Formula; Symmetry; System; Functional; Remark; Result; expt.
orthorhombic MgCoO₂; Pmc2₁; -; PET-OMat-S (machine-learned potential); -; mean atomic volume 12.3 A^3/atom; -
monoclinic SnO₂; C2/c; -; optB88-vdW; -; electron band mass 0.28 m₀; SnO2 (P42/mnm): electron mass = 0.3 m_e (density-of-states)
ZrTiTe4; -; sheet, +2.4% biaxial strain in its plane; r2SCAN+D3(BJ)-ATM; "doubtful; without LO-TO splitting"; highest-frequency Γ mode without LO–TO splitting 239 cm^-1; -
γ-TiAl; P4/mmm; on the lattice of TiGa; r²SCAN; -; "DOS within ~0.2 eV of EF 0.788 states/eV per atom; avg. Fermi velocity vF 4.122 10⁵ m/s; GH 82.11 GPa; Hill Young's modulus EH 206.2 GPa; elastic stiffness coefficient c11 233.6 GPa; elastic stiffness coefficient c12 77.17 GPa"; unstrained TiAl (γ, P4/mmm): shear modulus = 70.1 GPa, Young's modulus = 170 GPa (approximate value)
orthorhombic HfZr₂SnO₈; Amm2; biaxially strained by -0.5% in the (010) plane; GGA-PBE; -; "longest Sn bond length in the first coordination shell 2.086 angstrom; strain perpendicular to the (010) plane 0.459 %"; -
AlBN2; Amm2; at 2 GPa; rev-vdW-DF2; -; computed energy gap 2.29 eV; -
orthorhombic CoNiGeSi; Pmn2₁; ε = -2.25% along [100], all other strain components zero; rev-vdW-DF2; -; computed energy gap 0.00 eV; -
rhombohedral Zr₆CN₃; R3; uniaxial [0001] strain of +2.25%; GGA-PBE; -; "DOS within ~0.2 eV of EF 0.633 states/eV per atom; elastic strain energy 6.496 meV per atom; uniaxial stress σ (positive in tension) 6.384 GPa"; -
hexagonal ordered Cd₀.₅Zn₀.₅S; P6₃mc; +2% (101̄0) biaxial strain, out-of-plane dimension fixed; GGA-PBEsol; doubtful; "relative permittivity εr (electronic contribution, averaged over directions) 6.317; polarization-averaged long-wavelength refractive index 2.513"; -
rhombohedral Li₂Zn₂PAs; R3m; -; HSE06@PBE; -; computed lowest direct bandgap 1.733 eV; -
tetragonal BaPbSn₂O₆; P4/mmm; -; r²SCAN; -; electron band mass 0.25 m₀; -
Mo2S3Se; -; sheet; GGA-PBEsol; doubtful; E_vac − E_VBM 5.57 eV; -
orthorhombic ordered Zr₀.₅Ti₀.₅O₂; Pmma; biaxially strained by -1.5% in the (001) plane; HSE; -; computed lowest direct bandgap 3.861 eV; unstrained Zr0.5Ti0.5O2 (alloy, Pbcn): band gap = 3.65 eV (diffuse reflectance at room temperature)
orthorhombic SiO₂; Ima2; -; Vashishta (force field); -; mean atomic volume 17.1 A^3/atom; SiO2 (P3121): volume = 12.56 Å³/atom (diffraction)
rhombohedral Fe₄CSi₃; R3; -; MACE-MPA-0 (machine-learned potential); -; elastic stiffness coefficient c44 72.48 GPa; -
tetragonal LaIn₆; P4/nbm; uniaxial [100] strain of +1.5%; GGA-PBEsol; -; mean atomic volume 26.7 A^3/atom; -
trigonal LaYO₃; P3m1; -; GGA-PBE; -; mean atomic volume 15.3 A^3/atom; -
cubic RuCu₂Al; Fm3̄m; -; MACE-MPA-0 (machine-learned potential); without LO-TO splitting; highest-frequency Γ mode without LO–TO splitting 268 cm^-1; -
AlGaAs2; Cm; -; LDA; -; mean atomic volume 22.3 A^3/atom; -
hexagonal AlB₂; P6/mmm; -; GGA-PBE; -; DOS within ~0.2 eV of EF 0.123 states/eV per atom; -
orthorhombic TiWN; Cmmm; -; PET-OMat-S (machine-learned potential); -; mean atomic volume 12.4 A^3/atom; -
SiGa; Fm-3m; -; GGA-PBE; -; mean atomic volume 18.3 A^3/atom; -
rutile CrO₂; -; -2.4% (110) biaxial strain, out-of-plane dimension fixed; GGA-PBEsol; -; "DOS within ~0.2 eV of EF 0.275 states/eV per atom; spin polarisation near the Fermi level 99.77 %; largest single-site spin moment (m_max) 1.975 μB; mean biaxial stress (tension positive) -19.01 GPa"; -
orthorhombic GaAl₂Sb₃; Imm2; uniaxial [010] strain of +2.25%; GGA-PBEsol; doubtful; "relative permittivity εr (electronic contribution, averaged over directions) 14.31; polarization-averaged long-wavelength refractive index 3.783"; -
HfSe3; -; sheet; GGA-PBEsol; -; E_vac − E_VBM 5.18 eV; -
cubic Co₃NiSi₈; Pm3̄m; uniaxial [001] strain of +0.8%; GGA-PBEsol; -; computed energy gap 0.00 eV; -
Al6PAs3Sb2; P3m1; -; revPBE; doubtful: it includes the strain energy of another functional's geometry; heat of formation -0.14 eV per atom; -
orthorhombic Ag₃Ga₃Sn₂; Pmm2; -; PBEsol+D3(BJ); -; DOS within ~0.2 eV of EF 0.396 states/eV per atom; -
PbO; -; two-dimensional (2D) nanosheet, biaxial in-plane strain ε = -2%; LDA; -; "elastic strain energy 6.286 meV per atom; average in-plane stress σ2D (+ tensile, − compressive) -1.373 N/m"; -
LiGaV2O7; C2; -; PBE+U; -; net magnetization 0.00 μB per atom; -
hexagonal TaNbTiN₃; P6̄2m; -; PET-OMat-S (machine-learned potential); -; "GH 156.4 GPa; Hill Young's modulus EH 392.1 GPa; maximum zone-centre phonon frequency ω_max of the modelled cell 677.1 cm^-1; relative energy vs. P6̄ ordering -5.563 meV per atom"; -
ordered GaSe₀.₅S₀.₅; -; two-dimensional (2D) nanosheet, biaxial in-plane strain ε = +4.5%; MS2; doubtful; E_vac − E_CBM 4.20 eV; -